Simulation summary

We ran GGA-PBE on monoclinic BaPSe3 in P21/c and found that its formation energy is -1.03 eV per atom.
When tetragonal Sn3Pb3Ca2 in P-4m2 is calculated with PET-OMat-S (machine-learned potential), the formation energy is -0.34 eV per atom.
When monoclinic Fe4ZrBaP4(010) in C2/m (film 5.7 angstroms in thickness) is calculated with GGA-PBEsol (remark: doubtful: it includes the strain energy of another functional's geometry), the surface energy is 1.74 J/m².
We ran PET-MAD-S 1.6 (machine-learned potential) on the (110) surface of LiAlH4 in P-43m (14.2 Å film) and found that its surface energy is 0.23 J/m².
When a sheet of CdI2-type germanium diiodide (layer number N = 1) is calculated with LDA, the electron effective mass is 0.23 electron masses.
When triclinic ZnLiPTe3Se in P1 is calculated with r²SCAN (remark: doubtful: it includes the strain energy of another functional's geometry), the energy of mixing from LiZnPTe4 and LiZnPSe4 in the I-4 structure is 16.03 meV/atom.
We ran revPBE+D3(BJ) on a neutral Ge-on-Sn antisite (next to 3 Ge and 1 Sn) in Ge2Sn3 in C2/m (30-atom cell, Sn-rich) (remark: doubtful: it includes the strain energy of another functional's geometry) and found that its formation energy is 0.09 eV.
We ran GGA-PBEsol on monoclinic CoFe4(100) in C2/m (film 6.9 angstroms in thickness) (remark: doubtful) and found that its calculated band gap is 0.00 eV.
When a neutral C-site vacancy (V_{C}) (site 2 of 6) in trigonal TaSiC2 in P3m1 (36 atoms/cell) is calculated with GGA-PBEsol, the density of states within about 0.4 eV of the Fermi level is 0.279 states/eV per atom.
When a substitutional Al impurity at the Si site (Al_{Si}) (site 3 of 6) in monoclinic Si6CGe5 in Cm (1 out of 18) is calculated with LDA, the substitution energy is 0.30 eV.
When a neutral Nb-site vacancy (V_{Nb}) in orthorhombic MoNb2N3 in Cmcm (vs. pure elements, 36 atoms/cell) is calculated with GGA-PBE (remark: doubtful: it includes the strain energy of another functional's geometry), the formation energy is 0.44 eV.
We ran HSE on In substituting for Mg in SrMg2As2 in P-3m1 (under -3% of biaxial strain in the (0001) plane (on the ordered crystal's own axes), 8.33% In) (remark: doubtful: the k-mesh, or the interpolation on it, may be too coarse) and found that its net spin moment of the cell is 1 μB and its largest spin moment on one atom is 0.087 μB.
When B2 ruthenium monosilicide(110) (film 16.5 angstroms in thickness) is calculated with GGA-PBEsol, the mean distance to the nearest neighbour is 2.481 Å, the distance between the film's outermost nuclei is 14.53 Å and the shortest distance between two atoms is 2.420 Å.
We ran GFN1-xTB (tight binding) on Ga3AlN4 in Cm and found that its volume is 12.8 Å³ per atom.
When cubic yttrium monophosphide(001) in Fm-3m (film 8.4 angstroms in thickness) is calculated with rev-vdW-DF2 (remark: doubtful), the density of states within about 0.2 eV of the Fermi level is 0.076 states/eV per atom.
When orthorhombic SnPdAuAg(100) in Pmn21 (film 7.0 angstroms in thickness) is calculated with AM05, the work function is 4.63 eV.
When a substitutional Ta impurity at the Ti site (Ta_{Ti}) in monoclinic NbTiSiGe in Cm (1 out of 8) is calculated with r²SCAN, the density of states within about 0.4 eV of the Fermi level is 0.476 states/eV per atom.
When a neutral C-site vacancy (V_{C}) (site 4 of 4) in tetragonal Si2C3 in I-4m2 (supercell of 50 atoms, under carbon-rich conditions) is calculated with SevenNet-l3i5 (machine-learned potential), the formation energy is 2.80 eV.
When Li2TaNbO6 in R3 is calculated with GGA-PBE, the bulk modulus is 111 GPa.
We ran PBEsol+D3(BJ) on trigonal Cd2AsCl(11-20) in P3m1 (film 6.7 angstroms in thickness) and found that its ionization energy is 5.25 eV.
We ran GGA-PBE on cubic Ga2Sc in Fd-3m and found that its density of states within about 0.4 eV of the Fermi level is 0.459 states/eV per atom.
We ran r²SCAN on a sheet of 3R-molybdenum disulphide in R3m (layer number N = 1) and found that its ionization energy is 6.14 eV. When MoS2 (2H monolayer, P63/mmc) is measured, the ionisation energy is 6.02 eV (monolayer, UPS).
We ran r²SCAN on the (010) surface of MnCoP in Pnma (3.4 Å film) and found that its density of states within about 0.2 eV of the Fermi level is 0.725 states/eV per atom, its spin polarisation near the Fermi level is -20.30 % and its largest spin moment on one atom is 3.364 μB.
We ran GGA-PBEsol on monoclinic Sc4YN5 in C2/m (remark: without LO-TO splitting) and found that its highest zone-center phonon is 614 cm⁻¹.